Computed values

compound, space group, system, functional, result, measured
Li2PbO2, Pm, -, r2SCAN, energy of formation -1.65 eV/atom, -
HfO4Si, I41/amd, -, "r2SCAN, of the electrons alone, at long wavelengths", refractive index 1.925; birefringence 0.053, -
HfN, P63/mmc, -, r2SCAN, density 13.75 g/cm³; cohesive energy 7.49 eV/atom; states at Fermi level 0.099 per eV per atom, "HfN (Fm-3m): cohesive energy = 371 kcal/mol; HfN (NaCl type, Fm-3m): density = 13.936 g/cm³ (powder, 302 K, X-ray diffraction)"
CdCsSb, P-6m2, -, r2SCAN, electronic permittivity by r2SCAN 10.49, -
Pt3SiZr2, R-3m, -, r2SCAN, largest atomic moment 0.38 μB; magnetisation 0.14 T; size of the spin polarisation at Fermi level 30 %; lead of parallel spins over the best other order 3 meV per magnetic atom, -
FeGe3La, I4mm, -, r2SCAN, largest atomic moment 1.70 μB; magnetisation 0.14 T; size of the spin polarisation at Fermi level 7 %; lead of parallel spins over the best other order 49 meV per magnetic atom, -
KZrF5, P4/mmm, -, HSE06, volume 19.6 Å³/atom, "KZrF5 (P-1): volume = 13.64 Å³/atom (293 K, diffraction)"
AcTiO3, R-3m, -, r2SCAN+U, net moment 0.00 μB/atom, -
F4InK, Cmcm, -, r2SCAN, bulk modulus 42 GPa, -
F3LiMg, Pna21, -, r2SCAN, energy of formation -3.53 eV/atom, -
C3U2W, R-3m, -, r2SCAN, largest atomic moment 1.26 μB; magnetisation 0.00 T; size of the spin polarisation at Fermi level 0.0 %; lead of parallel spins over the best other order -16.3 meV per magnetic atom, -
Br3Cl4CuMo2, P21/m, -, r2SCAN, net moment 0.00 μB/atom, -
CoS, P42/mnm, -, r2SCAN, density 4.08 g/cm³; energy above competing phases 28 meV/atom; cohesive energy 4.29 eV/atom, "CoS (P63/mmc): density = 5.45 g/cm³ (sulfur-rich CoS1+x, x = 0.04-0.13), cohesive energy = 805 kJ/mol (heats of formation)"
RbTl2TaS4, I-42m, -, r2SCAN, net moment 0.00 μB/atom, -
elpasolite AlH6LiNa2, -, -, r2SCAN, electronic permittivity by r2SCAN 3.32, -
AlBeInTe4, I-4, -, r2SCAN+rVV10, energy of formation -0.48 eV/atom, -
Cl4O3Ta2, C2/m, -, r2SCAN+D4, calculated band gap 3.44 eV, -
CrF4Rb2, P21/c, -, r2SCAN+U+rVV10, density 3.88 g/cm³; energy above competing phases 90 meV/atom, -
Cl6FeLiNi, Pnn2, element: Fe, r2SCAN+U+V (U and V by linear response), largest moment of an atom by r2SCAN+U+V 4.13 μB, -
LiCuP2O6, C2/c, -, HSE06, net moment 0.00 μB/atom, -
magnesite (CMgO3), -, -, HSE06, calculated least direct gap 7.69 eV, -
CuIr2Si3Sr2, Amm2, -, r2SCAN, net moment 0.00 μB/atom, -
AsCa4Cd2P3, Cm, "gap: HSE06, wavelength: 589, thickness: 500", "an independent-particle absorption spectrum (r2SCAN, shifted to HSE06's gap)", calculated height of the onset of absorption above the band gap 0.22 eV; spread of the onset of absorption between polarisations 0.11 eV; absorption coefficient at 589 nm 0.68 per μm; limiting solar efficiency of a film 500 nm thick 18.5 %, -
S4SbTl3, I-43m, -, r2SCANh, calculated band gap 2.23 eV, -